Simulation summary

Crystal	Space group	Method	Volume [Å³ per atom]	experiment
Ca3Pt2	R-3	r2SCAN meta-GGA	25.0	-
LaSbTe	I4/mmm	r2SCAN+rVV10	31.1	-
SmThNF4	R-3m, No. 166	DFT (PBEsol)	13.5	-
Ni2Pt3Be3	P4/mmm, No. 123	DFT (PBE)	11.3	-
Ca3H2F4	P-3m1, No. 164	r2SCAN+rVV10	13.2	-
Hf2Si	I4/mcm, No. 140	r2SCAN meta-GGA	18.5	-
Li7BiO2	Fd-3m	r2SCAN meta-GGA	12.2	-
half-Heusler LuNiSb	F-43m	r2SCAN+rVV10	19.8	volume 20.04 Å³/atom (diffraction)
La2Pd8B	Amm2, No. 38	r2SCAN meta-GGA	17.8	-
CaBeF4	I41/a, No. 88	r2SCAN meta-GGA	10.8	-
NdNi2GeSi	I4mm, No. 107	r2SCAN meta-GGA	16.1	-
La2SbCl2	R-3m, No. 166	vdW-DF3-opt2	31.2	-
Pb3NiF4	P-43m	r2SCAN+U	18.4	-
Heusler Pd2HfIn	-	r2SCAN meta-GGA	17.5	-
TmPaO4	P4/mmm, No. 123	r2SCAN meta-GGA	12.5	-
Ca2ScNbO6	R3, No. 146	r2SCAN meta-GGA	12.5	-
LuNiAl4	Cmcm	r2SCAN meta-GGA	16.5	-
ZnBeS2	Pna21, No. 33	r2SCAN+rVV10	16.7	-
PbSb2O6	P-31m, No. 162	r2SCAN meta-GGA	14.7	volume 14.54 Å³/atom (diffraction)
PdZnP	Pnma	r2SCAN meta-GGA	15.2	-
wurtzite CoO	P63mc	r2SCAN+U	11.9	CoO (Fm-3m): volume 9.71 Å³/atom (diffraction)
Ca2NdMg4Ge4	C2/m, No. 12	r2SCAN meta-GGA	22.5	-
TiMo2AlC2	P63/mmc, No. 194	r2SCAN meta-GGA	12.1	-
InSbO4	P21/c, No. 14	r2SCAN+rVV10	12.1	-
Rb6PtTe	Amm2, No. 38	rev-vdW-DF2	52.9	-
Y2AlSi2	Immm, No. 71	r2SCAN meta-GGA	20.4	volume 20.17 Å³/atom (diffraction)
PbTaS2	P63/mmc	r2SCAN meta-GGA	21.9	-
AgBiCr2O8	I-4	r2SCAN+rVV10	12.2	volume 12.94 Å³/atom (diffraction)
rock-salt RbF	-	r2SCAN meta-GGA	22.4	volume 22.43 Å³/atom (diffraction)
CsPd2Ag	R-3m	r2SCAN meta-GGA	22.3	-
Ta2MoSn	Fm-3m, No. 225	r2SCAN+rVV10	17.8	-
UMg2Rh2	I4/mmm, No. 139	r2SCAN meta-GGA	18.2	-